Simulation summary

Formula & Space group & Case & Theory & Remark & Result & experiment \\
\hline
trigonal FeCo$_3$Al$_2$ & P$\bar{3}$m1 & - & Meep, on r²SCAN & - & wire-grid polarizer extinction ratio at 365 nm 27.8 dB; WGP transmission T (λ = 365 nm) 66 % & - \\
trirutile MgSb$_2$O$_6$ & - & - & r²SCANh & - & formation energy from the elements -2.0 eV per atom & formation enthalpy -1743 kJ/mol (bystromite (tetragonal), powder, 298.15 K, high-temperature oxide melt solution calorimetry) \\
monoclinic In$_3$Se$_2$S$_2$(10$\bar{1}$) & C2/m & - & r²SCAN & - & surface energy γ 0.3 J m⁻² & - \\
cubic Cu$_7$In & Fm$\bar{3}$m & - & r²SCAN & - & density 9.16 g/cc; ΔE vs. competing phases 57 meV/atom; cohesive energy 3.67 eV per atom; density of states at the Fermi energy 0.28 per eV per atom & - \\
tetragonal Hf$_3$Al$_2$(103) & P4$_2$/mnm & - & r²SCAN & - & workfunction 3.8 eV & - \\
RbInTe2 & I4/mcm & - & HSE & - & calculated band-gap energy 1.8 eV & - \\
ZrCuSiAs-type LaMnAsO & P4/nmm & - & Boltzmann equation in r²SCAN & without scattering by spins & r2SCAN Boltzmann-transport lattice thermal conductivity anisotropy (highest/lowest direction) at 300 K 2.53; smallest eigenvalue of the κ$_L$ tensor at 300 K (r2SCAN-BTE) 5.29 W m-1 K-1; lattice thermal conductivity (κ$_{xx}$ + κ$_{yy}$ + κ$_{zz}$)/3 at 300 K (r2SCAN, BTE) 10.69 W m-1 K-1 & - \\
Ca2HgTl & Fm-3m & - & r²SCAN & - & magnetic moment 0.0 μB per atom & - \\
TiFe2B4 & Immm & (001) surface & r²SCAN & - & workfunction 4.1 eV & - \\
PbGeTe2 & Pm & (010) surface & r²SCAN+rVV10 & - & surface energy γ 0.4 J m⁻² & - \\
orthorhombic FeNiAl$_5$ & Amm2 & - & r²SCAN & - & density 4.31 g/cc; ΔE vs. competing phases 44 meV/atom; cohesive energy 4.22 eV per atom; density of states at the Fermi energy 0.19 per eV per atom & - \\
orthorhombic LiSr$_2$AlGe$_2$ & Ibam & - & Boltzmann equation in r²SCAN+rVV10 & - & fractional contribution of intermode tunnelling to κ$_{ph}$ at T = 300 K from the phonon Boltzmann equation in r2SCAN 3.00 %; mean phonon Γ/ω at 300 K (r2SCAN BTE) 1.10 % & - \\